DFT results

DFT-PBEsol predicts that Cs2 S3 Si1 (space group C2/m) has a volume of 32.4 Å³/atom. RS-DDH gives KAlSiO4 (space group I-4) a calculated smallest direct gap of 8.837 eV. DFT-PBEsol predicts that AuZn (space group P-6m2) (on the lattice of AuAl) (remark: doubtful) has a mean Fermi velocity of 9.624 10⁵ m/s. DFT (r2SCAN) predicts that Cd1 Se3 Te1 Zn3 (space group P3m1) has a mean electron mass of 0.12 m_e. r2SCAN+SOC gives Be3 Mg2 S1 Te4 (space group R3m) an energy of formation of -0.65 eV/atom. hybrid DFT (HSE06) gives C1 Ga1 Ti2 (space group R-3m) a density of states within about 0.2 eV of the Fermi level of 0.254 states/eV per atom and a mean Fermi velocity of 5.852 10⁵ m/s. hybrid DFT (HSE06) predicts that Y3GaO6 (space group Cmc21) has a longest distance from Ga to its first shell of neighbours of 1.865 Å. hybrid DFT (HSE06) predicts that Al1 Ga3 P4 (space group P-43m) has a calculated smallest direct gap of 2.330 eV. hybrid DFT (HSE06) gives Ag3 Mg1 Pd2 (space group P6/mmm) an elastic constant C33 of 182.0 GPa, an elastic constant C44 of 34.58 GPa, a Poisson's ratio (Hill average) of 0.338, a longitudinal speed of sound in a polycrystal of 4.060 km/s, a transverse speed of sound in a polycrystal of 2.007 km/s and an elastic Debye temperature of 251.7 K. DFT (r2SCAN) gives B5 P3 Sb2 (space group R3m) (+3% biaxial strain in the (0001) plane, other dimensions held) a calculated band gap of 0.47 eV. PET-MAD-S 1.6 (machine-learned potential) predicts that thallium arsenic selenide (Tl3AsSe3) (space group R3m) (at 1.5 GPa) (remark: without LO-TO splitting) has a top optical phonon of 239 cm-1. PET-OMat-S (machine-learned potential) predicts that Hf1 Ir1 (space group Cmmm) has a volume of 17.6 Å³/atom. DFT (r2SCAN) gives Ba1 Ca1 Ga1 Ir1 (space group R3m) (remark: doubtful) a mean Fermi velocity of 2.230 10⁵ m/s. hybrid DFT (HSE06) gives Ge1 Ir1 Pd1 (space group P-62m) an energy of formation of -0.40 eV/atom. SevenNet-0 (machine-learned potential) gives Hf1 N4 Zr3 (space group Pmm2) an energy of formation of -1.69 eV/atom. DFT-PBEsol gives C1 Si3 (space group P3m1) (at 5 GPa) a volume of 13.7 Å³/atom. HISS predicts that Ag2 Fr1 Rb1 Te2 (space group P-3m1) has a calculated band gap of 1.54 eV. optB86b-vdW predicts that NaZnTeH (space group R-3m) has a calculated band gap of 2.10 eV. SG4 gives As2 Cu2 Ti1 (space group P-3m1) a volume of 15.6 Å³/atom. DFT (r2SCAN) gives LaLuCN2O2 (space group P3m1) a mean electron mass of 0.80 m_e. DFT-PBEsol gives As5 Ga2 In3 (space group Imm2) a lowest optical phonon at the zone centre (negative if imaginary) of 46.04 cm⁻¹, a mean lattice thermal conductivity at 300 K of 13.45 W/(m K) and a mean lattice thermal conductivity at 300 K with a single isotope of each element of 13.49 W/(m K). DFT-PBEsol gives BaSrFe2C6 (space group Fm-3m) a lowest optical phonon at the zone centre (negative if imaginary) of -215.6 cm⁻¹. DFT (LDA) gives L10 NiPt (space group P4/mmm) a density of states within about 0.2 eV of the Fermi level of 1.865 states/eV per atom, a mean Fermi velocity of 3.027 10⁵ m/s and a largest spin moment on one atom of 0.000 μB. As measured, Ni0.5Pt0.5 (alloy, Fm-3m) has an ordered moment of 0.28 μB (for Ni, magnetic diffuse neutron scattering). DFT-PBEsol gives Br4 Cl2 Na2 Te1 (space group I4/m) a lowest optical phonon at the zone centre (negative if imaginary) of -53.74 cm⁻¹, a mean electronic relative permittivity of 4.056, a long-wavelength refractive index (mean over directions) of 2.014 and a birefringence (extraordinary less ordinary index) of -0.153. PET-OMat-S (machine-learned potential) predicts that TaNbMoRh (space group P4mm) has a volume of 16.6 Å³/atom. SG4 predicts that Ge2 Sr1 Zn2 (space group P-3m1) (on the lattice of SrSn2Ge2) has a density of states within about 0.2 eV of the Fermi level of 0.606 states/eV per atom. SCAN+rVV10 gives Cu1 Hf1 In1 Ni1 (space group F-43m) a density of states within about 0.2 eV of the Fermi level of 0.376 states/eV per atom and a mean Fermi velocity of 4.683 10⁵ m/s. SevenNet-0 (machine-learned potential) predicts that MoZn3 (space group P4/mmm) has a lowest optical phonon at the zone centre (negative if imaginary) of 43.16 cm⁻¹. DFT (r2SCAN) gives Ge1 Li2 Mo1 N4 (space group I-4) (-1% biaxial strain in the (001) plane) an energy relative to the unstrained cell of 0.799 meV/atom and a mean in-plane stress, positive in tension of -1.097 GPa. PET-OMAD-S (machine-learned potential) predicts that Ba9 Se2 Te1 (space group C2/m) has a transverse speed of sound in a polycrystal of 1.197 km/s and an elastic Debye temperature of 106.3 K. DFT-PBEsol gives SiSe2 (space group P3221) (remark: without LO-TO splitting) a top optical phonon of 428 cm-1. Experimentally, SiSe2 (bulk chain structure of edge-sharing tetrahedra, Ibam) has a highest zone-centre phonon of 515 cm⁻¹ (Raman). hybrid DFT (HSE06) predicts that HfWSSe3 (space group P3m1) has a calculated band gap of 0.00 eV.